{"compound": "terbium oxysulfide", "space_group": "I4/mmm, no. 139", "method": "GGA-PBEsol", "atomic volume [Å3/atom]": 16}
{"compound": "MgSc₂Sn₂", "space_group": "P4/mbm, no. 127", "method": "GGA-PBEsol", "density of states N(E) averaged over approximately E_F ± 0.2 eV [states/eV per atom]": 0.465}
{"compound": "Bi3InSe6", "space_group": "R3m", "method": "rev-vdW-DF2", "atomic volume [Å3/atom]": 28}
{"compound": "Mo₂N₄VZr", "space_group": "P2/m, no. 10", "system": "P2/m ordering, 22% unlike pairs", "method": "HSE06", "remark": "doubtful: it includes the strain energy of another functional's geometry", "total energy with respect to the P2/m configuration with 44% unlike-atom pairs [meV/atom]": 8.445}
{"compound": "AlFeGe", "space_group": "I4mm, no. 107", "method": "HSE06", "magnetization M [Bohr magnetons per atom]": 0.3}
{"compound": "Ba2BiTaO6", "space_group": "R-3", "system": "at 6 GPa", "observed": "Ba2BiTaO6 (R-3): band gap 3.2 eV (film, 40 nm, optical absorption)", "method": "EV93", "calculated min. direct gap [eV]": 2.676}
{"compound": "Rb₂SSb₂Sc₂", "space_group": "I4/mmm, no. 139", "method": "LAK", "density of states N(E) averaged over approximately E_F ± 0.2 eV [states/eV per atom]": 0.175}
{"compound": "Al₅As₅InSb", "space_group": "Cm, no. 8", "system": "under uniaxial strain of +1.6% in the [010] direction, other dimensions fixed", "method": "PET-OMat-S (machine-learned potential)", "elastic strain energy [meV/atom]": 2.212, "tension-positive uniaxial stress [GPa]": 1.711}
{"compound": "carbon diselenide", "space_group": "Cmce, no. 64", "system": "at 1.5 GPa", "method": "r2SCAN+rVV10", "lattice constant a [Å]": 6.169, "cell parameter along the b axis [Å]": 5.542, "length of lattice vector c [Å]": 8.744, "ρ [g/cm³]": 3.776, "average nearest-neighbor distance ⟨d_NN⟩ [Å]": 1.693, "shortest C–neighbor distance in the first coordination shell [Å]": 1.693}
{"compound": "La₃N₃Ni", "space_group": "P4/mmm, no. 123", "method": "r²SCAN", "formation energy from the elements [eV per atom]": -1.3}
{"compound": "PdPt₂SbTe", "space_group": "P2₁/m, no. 11", "method": "PET-OMat-S (machine-learned potential)", "bulk modulus K [GPa]": 80}
{"compound": "MnRbSb", "space_group": "P4/nmm, no. 129", "method": "HSE06", "calculated band gap [eV]": 1.6}
{"compound": "Pb₅Se₆Sn", "space_group": "P3̄m1, no. 164", "system": "+2% equibiaxial strain in (112̄0)", "method": "LAK", "calculated band gap [eV]": 0.7}
{"compound": "fergusonite gadolinium orthoniobate", "system": "under uniaxial strain of +2% in the [010] direction", "observed": "unstrained GdNbO4 (monoclinic fergusonite, C2/c): band gap 4.93 eV (powder, UV-vis diffuse reflectance)", "method": "HSE06", "remark": "doubtful: the k-points may have missed a band edge, or a crossing of bands", "calculated band gap [eV]": 5.2}
{"compound": "GeMn₃Te₄", "space_group": "I4̄2m, no. 121", "method": "PET-OMat-S (machine-learned potential)", "remark": "not the ground state; without LO-TO splitting", "highest optical phonon frequency at Γ [cm^-1]": 181}
{"compound": "LaNaO₆Zr₂", "space_group": "R3, no. 146", "method": "r²SCAN", "atomic volume [Å3/atom]": 14}